ordered Zn0.5Cd0.5Te in P4/mmm was studied in PBE, where its atomic volume equals 26.6 Å³/atom.
Ti8C5 in R-3m (at p = 4 GPa) was studied in PBE, where its atomic volume equals 12.1 Å³/atom.
HfSi2C3 in P3m1 was studied in LDA, where its atomic volume equals 11.8 Å³/atom.
Within PBEsol, SrSe2 in I4/mcm is found to have an atomic volume of 26.7 Å³/atom.
Within SevenNet-l3i5 (machine-learned potential), LiNa2S3 in Amm2 (biaxial ε∥ = -2%, (001) plane) is found to have an atomic volume of 20.5 Å³/atom.
CsCl-type HgLa in Pm-3m was studied in PBEsol, where its atomic volume equals 28.5 Å³/atom. In experiments on HgLa (Pm-3m), the volume is 28.85 Å³/atom (diffraction).
PbCuCoCr in F-43m was studied in MACE-MPA-0 (machine-learned potential), where its atomic volume equals 15.3 Å³/atom.
Within GFN1-xTB (tight binding), ordered Hf0.25Ti0.75O2 in P2/m (biaxial ε∥ = -1.5%, (001) plane) is found to have an atomic volume of 9.6 Å³/atom.
Within LDA, AuLaCaSi3 in Amm2 (biaxial ε∥ = -2.25%, (001) plane) is found to have an atomic volume of 20.3 Å³/atom.
1T-titanium(IV) selenide was studied in PBE+D3(BJ), where its atomic volume equals 20.5 Å³/atom. In experiments on it, the volume is 21.60 Å³/atom (diffraction).
hexagonal yttrium(III) oxide in P-3m1 (biaxial ε∥ = +1%, (11-20) plane) was studied in PBEsol, where its atomic volume equals 13.4 Å³/atom. In experiments on unstrained Y2O3 (Ia-3), the volume is 14.87 Å³/atom (diffraction).
Within PBEsol, RbN2 in I4/mmm (biaxial ε∥ = +0.75%, (100) plane) is found to have an atomic volume of 21.0 Å³/atom.